Computed values

MACE-MPA-0+D3(BJ) (machine-learned potential) predicts that trigonal platinum disulfide (P-3m1) (+1% (0001) biaxial strain) has a volume of 18 Å³/atom. Experimentally, unstrained PtS2 (P-3m1) has a volume of 18.26 Å³/atom (diffraction).